DFT results

crystal	case	functional	volume [Å³/atom]	experimental value
orthorhombic silicon(IV) sulfide	+2% strain applied along the [001] axis	HSE06+D3	27	unstrained SiS2 (Ibam): volume = 24.96 Å³/atom (diffraction)